First-principles data

Ba<sub>2</sub>ZrSnO<sub>6</sub> (Fm-3m) / AM05 / volume per atom 14.4 Å3/atom
ordered Hf<sub>0.5</sub>Ti<sub>0.5</sub>O<sub>2</sub> (I4<sub>1</sub>/a) / PBEsol / volume per atom 10.4 Å3/atom
GeSiO4 (I41md) / r2SCAN+rVV10 / volume per atom 8.5 Å3/atom
CdSe (P6<sub>3</sub>/mmc) / PBE / volume per atom 23.9 Å3/atom [expt.: CdSe (P63mc): volume 28.05 Å³/atom (diffraction)]
Ce1 Cu2 Ge1 Si1 (I4mm) / MACE-MPA-0 (machine-learned potential) / volume per atom 17.1 Å3/atom
SnSi2GeO8 (P-1) / rigid-ion Morse (force field) / volume per atom 9.5 Å3/atom
HfTiSi2Ge2 (P2) / PET-OMat-S (machine-learned potential) / volume per atom 16.2 Å3/atom
alpha-MoSi<sub>2</sub> (I4/mmm) / vdW-DF-C09 / volume per atom 13.5 Å3/atom [expt.: volume 13.42 Å³/atom (diffraction)]
A15 Nb<sub>3</sub>Pb / PBE / volume per atom 19.3 Å3/atom [expt.: volume 18.30 Å³/atom (diffraction)]
Mo<sub>4</sub>S<sub>5</sub>TeSe<sub>2</sub> (Pm) / GFN1-xTB (tight binding) (remark: doubtful: it relaxed to a cell whose proportions differ from the given one's by over 8%) / volume per atom 18.7 Å3/atom
chalcopyrite CdGeAs2 (I-42d) / r2SCAN / volume per atom 25.3 Å3/atom
InGaSeTe (P3m1) / SevenNet-0+D3(BJ) (machine-learned potential) / volume per atom 29.6 Å3/atom
In<sub>2</sub>GaAs<sub>3</sub> (Imm2) / PET-MAD-S 1.6+D3(BJ) (machine-learned potential) / volume per atom 26.1 Å3/atom
cubic perovskite PbSnO<sub>3</sub> (Pm-3m) / PBE / volume per atom 13.9 Å3/atom [expt.: PbSnO3 (Fd-3m): volume 15.39 Å³/atom (diffraction)]
Ba2CuO3 (Immm) / PBEsol / volume per atom 16.7 Å3/atom
Cd<sub>2</sub>ZnS<sub>3</sub> (C2) / PBEsol / volume per atom 22.7 Å3/atom
awaruite (Ni<sub>3</sub>Fe) / PBE / volume per atom 11.1 Å3/atom [expt.: volume 11.14 Å³/atom (diffraction)]
Li2AgSn2 (I41/amd) / PET-OMat-S (machine-learned potential) / volume per atom 21.6 Å3/atom
Ti<sub>2</sub>AgCu (P4mm) / EAM (force field) (remark: doubtful: it relaxed to a cell whose proportions differ from the given one's by over 8%) / volume per atom 16.4 Å3/atom
In<sub>4</sub>P<sub>2</sub>AsSb (P1) / PBEsol / volume per atom 28.3 Å3/atom
ordered Ge<sub>0.25</sub>Si<sub>0.75</sub> (Pmma) / MACE-MPA-0 (machine-learned potential) / volume per atom 21.0 Å3/atom
AlB<sub>5</sub>N<sub>6</sub> (P-62m) / GFN1-xTB (tight binding) / volume per atom 10.2 Å3/atom
ZrNb<sub>2</sub>N<sub>3</sub> (Amm2) / PBEsol / volume per atom 11.1 Å3/atom
PdAuSn8 (C222) / MACE-MPA-0 (machine-learned potential) / volume per atom 25.4 Å3/atom
ordered CsI<sub>0.25</sub>Br<sub>0.75</sub> (Pm-3m) / PBEsol / volume per atom 49.3 Å3/atom
ScAlO<sub>3</sub> (R3c) / SevenNet-0 (machine-learned potential) / volume per atom 10.1 Å3/atom [expt.: ScAlO3 (Pnma): volume 9.30 Å³/atom (293 K, diffraction)]
TiPdSi2 (Pmc21) / PET-OMAD-S (machine-learned potential) / volume per atom 14.5 Å3/atom
alpha-LiGaO2 (R-3m) / PBEsol / volume per atom 8.9 Å3/atom [expt.: LiGaO2 (Pna21): volume 10.75 Å³/atom (diffraction)]
Co<sub>4</sub>HfZrSi<sub>4</sub> (Cmmm) / PBEsol / volume per atom 13.1 Å3/atom
Si (C2/m) / r2SCAN / volume per atom 20.9 Å3/atom [expt.: Si (Fd-3m): volume 20.02 Å³/atom (298 K, diffraction)]
Cs<sub>2</sub>MgTiBr<sub>6</sub> (P-3m1) / PBE / volume per atom 34.6 Å3/atom
C11b WSi<sub>2</sub> / MACE-MPA-0 (machine-learned potential) / volume per atom 13.5 Å3/atom [expt.: volume 13.48 Å³/atom (diffraction)]